First-principles data

[r2SCAN+rVV10] NbSbSe4 (Cmc2_1): magnetization M = 0.0 μB per atom
[r2SCAN+rVV10] Ge2Sb5Sn2 (P-3m1): volumetric mass density = 6.44 g cm⁻³, energy relative to competing phases = 35 meV atom⁻¹, E_coh per atom = 3.20 eV atom⁻¹, DOS(EF) = 0.24 per eV per atom
[r2SCAN+rVV10] vanadium monophosphide (P-6m2): average volume per atom = 13 Å³/atom [measured: VP (P63/mmc): volume 13.62 Å³/atom (diffraction)]
[DFT-PBEsol] AlCrCuTi (F-43m): magnetization M = 0.1 μB per atom
[r2SCAN, by a search for non-collinear orders] Ag3CdF14Fe3 (R-3m): net magnetisation with non-collinear spins allowed = 0.00 μB per formula unit
[DFT-PBEsol] B5Mn2 (P6_3/mmc): volumetric mass density = 5.29 g cm⁻³, energy relative to competing phases = 24 meV atom⁻¹, DOS(EF) = 0.21 per eV per atom
[DFT-r2SCAN] BaGa5Si3 (Cm): volumetric mass density = 4.97 g cm⁻³, energy relative to competing phases = 77 meV atom⁻¹, E_coh per atom = 3.57 eV atom⁻¹, DOS(EF) = 0.20 per eV per atom
[r2SCAN+U+rVV10] BiNiO6Y2 (Fmmm): volumetric mass density = 7.06 g cm⁻³, energy relative to competing phases = 167 meV atom⁻¹, DOS(EF) = 0.14 per eV per atom
[DFT-r2SCAN] MgO6ScYZr (R3): volumetric mass density = 4.70 g cm⁻³, E_coh per atom = 6.85 eV atom⁻¹
[r2SCAN+rVV10] AlAs3Mn3 (P3m1) (remark: the magnetic order is undecided): largest atom-resolved magnetic moment = 4.12 μB, net magnetization = 0.00 T, magnitude of the spin polarization at the Fermi level = 0.00 %, energy advantage of parallel spin alignment over the best alternative arrangement = -306 meV per magnetic atom
[DFT-r2SCAN] Ni2Sc2Si3 (Cmcm), spin-unpolarized: average volume per atom = 15 Å³/atom
[r2SCAN+U] Al2Mo3O9Sc (P-3): average volume per atom = 11 Å³/atom
[DFT-PBEsol] C3Lu2MnV (Cm): shear modulus = 111 GPa, elastic modulus (E) = 273 GPa
[DFT-r2SCAN] Co4Ga8Li3Ni3 (Cmmm): K0 = 118 GPa
[DFT-r2SCAN] Mg3N4W (Pmn2_1): K0 = 130 GPa
[r2SCAN+rVV10] Cu3SiTe (Cmcm): DOS(EF) = 0.28 per eV per atom